First-principles data

ZrPdAg2 (I4/mmm) was studied in SevenNet-l3i5 (machine-learned potential), where its formation enthalpy equals -0.23 eV atom⁻¹.

Cd5ZnSeS3Te2 (Cm) (-1% biaxial strain in the (010) plane) was studied in HSE06, where its lattice parameter along the a axis equals 15.71 Å, its lattice parameter b equals 4.348 Å, its length of lattice vector c equals 10.14 Å, its theoretical density equals 5.257 g/cm³, its average distance from each atom to its closest neighbor equals 2.539 Å and its minimum first-shell distance around Cd equals 2.531 Å.

hexagonal FeGe (P6/mmm) (+1.5% biaxial strain in the (10-10) plane) was studied in LAK, where its density of states within about 0.2 eV of the Fermi energy equals 0.468 states/eV per atom, its DOS spin polarization near E_F equals -6.17 % and its maximum spin magnetic moment on a single atom equals 2.634 μ_B. In the lab, unstrained FeGe (P6/mmm) shows an ordered moment of 1.6 μB (single crystal, for Fe, 4.2 K, single-crystal neutron diffraction).

Within LDA, Al1 O6 Sc1 Zn3 (No. 160) is found to have a calculated E_g^dir of 2.065 eV.

O5 P1 Sb1 (No. 129) was studied in r²SCAN+D3(BJ)-ATM, where its direction-averaged optical dielectric constant equals 3.305, its direction-averaged n(0) equals 1.818 and its birefringence (n_e − n_o) equals -0.011.

In2 La1 N5 Sc2 (No. 44) was studied in r2SCAN, where its formation enthalpy equals -1.05 eV atom⁻¹.

Within HSE06, O4 Sc4 Si1 Sn1 (No. 65) is found to have a density of states within about 0.4 eV of the Fermi energy of 0.130 states/eV per atom and a highest phonon frequency at q = 0 for the cell used in the calculation of 719.6 cm⁻¹.

Cl6 Cs1 In1 K1 Li1 (No. 156) was studied in PET-OMat-S (machine-learned potential), where its highest phonon frequency at q = 0 for the cell used in the calculation equals 309.1 cm⁻¹.

Within MACE-MPA-0 (machine-learned potential), Bi1 La6 Se12 (No. 148) is found to have a lowest zone-centre optic mode frequency (negative when imaginary) of -65.81 cm⁻¹.

Na3 O4 V1 (No. 121) was studied in PBEsol, where its static dielectric constant equals 5.3.

alpha-KrF2 (at a pressure of 8 GPa) was studied in r²SCAN+rVV10, where its calculated E_g^dir equals 3.286 eV.

Al4 Pt4 Ta3 V1 (No. 215) was studied in BEEF-vdW, where its polycrystalline shear modulus in the Voigt-Reuss-Hill approximation equals 70.73 GPa, its Hill-averaged Young's modulus equals 185.5 GPa, its highest phonon frequency at q = 0 for the cell used in the calculation equals 316.0 cm⁻¹, its enthalpy of mixing ΔH_mix from the F-43m end members TaPtAl and VPtAl equals 9.669 meV/atom, its Poisson's ratio (Voigt–Reuss–Hill average) equals 0.311 and its polycrystalline longitudinal elastic wave velocity v_l equals 4.806 km/s.